Calculated properties

LiLa2O3H in Immm by hybrid DFT (HSE06) -> calculated largest energy gap near the Fermi level 3.152 eV, calculated electronic gap between occupied and empty levels 3.152 eV
monoclinic SnGe₅SeTe₅ in Pm, No. 6, Sn-site Ga (GaSn), 1 in 4 by r²SCAN+rVV10 -> calculated largest energy gap near the Fermi level 0.467 eV, calculated electronic gap between occupied and empty levels 0.000 eV
La4Ti3O12 in R-3, K substituting for La (6-fold site), 1 in 8 by DFT (PBEsol) -> calculated largest energy gap near the Fermi level 2.878 eV, calculated electronic gap between occupied and empty levels 0.000 eV; vs measured: La4Ti3O12 (R-3): optical gap 3.9 eV (at an unstated temperature, from a diffuse-reflectance Tauc plot, on a powder)
AcBr2I in Cmcm by HSE06+D3(BJ) -> calculated largest energy gap near the Fermi level 3.809 eV, calculated electronic gap between occupied and empty levels 3.809 eV
NiTiO3 in R3c, N substituting for O, 1 in 24 by r²SCAN+rVV10 (remark: not the ground state) -> calculated largest energy gap near the Fermi level 0.773 eV, calculated electronic gap between occupied and empty levels 0.542 eV
Hf2TiS2Se4, As substituting for S in a sheet, 1 in 6 by DFT (r2SCAN) -> calculated largest energy gap near the Fermi level 0.245 eV, calculated electronic gap between occupied and empty levels 0.000 eV
orthorhombic SrTiO₃ (strontium titanium trioxide) in Imma, No. 74, O-site N (NO) (5-fold site), 4.17% N by hybrid DFT (HSE06) (remark: doubtful) -> calculated largest energy gap near the Fermi level 1.751 eV; vs measured: undoped SrTiO3 (perovskite, Pm-3m): band gap 3.25 eV (ellipsometry)
Zn8S3Se3Te2 in P3m1, Sb substituting for Te (site 1 of 2), 1 in 6 by DFT (r2SCAN) -> calculated largest energy gap near the Fermi level 0.356 eV, calculated electronic gap between occupied and empty levels 0.000 eV
Zn3MoN4 in Pmn21, W substituting for Mo, 1 in 4 by hybrid DFT (HSE06) -> calculated largest energy gap near the Fermi level 3.439 eV, calculated electronic gap between occupied and empty levels 3.439 eV
trigonal CdHgZnTe₃ in P3m1, No. 156, neutral Te-site vacancy (VTe) (site 6 of 6), 36-atom cell by HISS -> calculated largest energy gap near the Fermi level 1.022 eV, calculated electronic gap between occupied and empty levels 1.022 eV
orthorhombic Mo₂S₃Te in Pmm2, No. 25 by hybrid DFT (HSE06) -> calculated largest energy gap near the Fermi level 0.762 eV, calculated electronic gap between occupied and empty levels 0.762 eV
monoclinic Mg₂Pb₃S₅ in C2/m, No. 12 by hybrid DFT (HSE06) -> calculated largest energy gap near the Fermi level 0.730 eV, calculated electronic gap between occupied and empty levels 0.730 eV
tetragonal BaGe₂P₂ in P4₂mc, No. 105, Ba-site Sr (SrBa) (14-fold site), 1 in 8 by HSEsol -> calculated largest energy gap near the Fermi level 1.105 eV, calculated electronic gap between occupied and empty levels 1.105 eV
monoclinic CsIn₅S₈ in C2/m, No. 12, neutral S-site vacancy (VS) (site 3 of 4), 42-atom cell by hybrid DFT (HSE06) -> calculated largest energy gap near the Fermi level 1.443 eV, calculated electronic gap between occupied and empty levels 1.443 eV
trigonal ZrSn₃S₈ in P3m1, No. 156, S-site As (AsS) (site 4 of 8), 1 in 24 by RS-DDH (remark: doubtful: a hybrid seldom loses a moment, so this one has probably kept a false state from its start) -> calculated largest energy gap near the Fermi level 0.903 eV, calculated electronic gap between occupied and empty levels 0.000 eV, total spin moment m_s of the cell 0.000 Bohr magnetons, maximum site-projected spin moment 0.000 Bohr magnetons
monoclinic In₃GaSe₂S₂ in Pm, No. 6, S-site As (AsS) (site 1 of 4), 1 in 8 by HSE06+D3(BJ) -> calculated largest energy gap near the Fermi level 1.017 eV, calculated electronic gap between occupied and empty levels 0.000 eV
trigonal TlMnSbI₆ in P312, No. 149, neutral Li interstitial defect (Liᵢ), 27-atom cell by hybrid DFT (HSE06) -> calculated largest energy gap near the Fermi level 2.359 eV, calculated electronic gap between occupied and empty levels 0.000 eV, total spin moment m_s of the cell 14 Bohr magnetons, maximum site-projected spin moment 4.691 Bohr magnetons
K2SrSnCl6 in R3, neutral Li interstitial, 30-atom cell by hybrid DFT (HSE06) -> calculated largest energy gap near the Fermi level 1.959 eV, calculated electronic gap between occupied and empty levels 1.784 eV, total spin moment m_s of the cell 1 Bohr magnetons, maximum site-projected spin moment 0.368 Bohr magnetons
tetragonal CdF₂ (cadmium difluoride) in P4₂/mnm, No. 136, Cd-site Zn (ZnCd), 1 in 8 by hybrid DFT (HSE06) -> calculated largest energy gap near the Fermi level 5.029 eV, calculated electronic gap between occupied and empty levels 5.029 eV; vs measured: undoped CdF2 (cubic fluorite, Fm-3m): band gap 8.0 eV
β-InSe in P63/mmc, Rh substituting for Se, 1 in 16 by hybrid DFT (HSE06) -> calculated largest energy gap near the Fermi level 0.864 eV, calculated electronic gap between occupied and empty levels 0.021 eV, total spin moment m_s of the cell 1 Bohr magnetons, maximum site-projected spin moment 0.149 Bohr magnetons; vs measured: InSe (P63/mmc): band gap 1.34 eV (as the energy of the lowest free exciton, at 17 K, by optical absorption, on a single crystal)
hexagonal tungstia in P6/mmm, No. 191, O-site Si (SiO) (site 1 of 2), 5.56% Si by DFT (PBEsol) -> calculated largest energy gap near the Fermi level 0.840 eV, calculated electronic gap between occupied and empty levels 0.000 eV; vs measured: WO3 (hexagonal, P6/mmm): band gap 2.74 eV (nanostructure, UV-vis diffuse reflectance)
trigonal RbScFeCl₆ in P312, No. 149 by hybrid DFT (HSE06) (remark: doubtful) -> calculated largest energy gap near the Fermi level 3.727 eV
monoclinic Cd₃Ga₂GeO₈ in Cm, No. 8, neutral O-site vacancy (VO) (site 2 of 8), 28-atom cell by DFT (PBEsol) -> calculated largest energy gap near the Fermi level 0.514 eV, calculated electronic gap between occupied and empty levels 0.514 eV
monoclinic Ba₆Mn₆Zn₆Se₁₇S in Cm, No. 8 by hybrid DFT (HSE06) (remark: not the ground state) -> calculated largest energy gap near the Fermi level 2.109 eV, calculated electronic gap between occupied and empty levels 2.109 eV, maximum site-projected spin moment 4.671 Bohr magnetons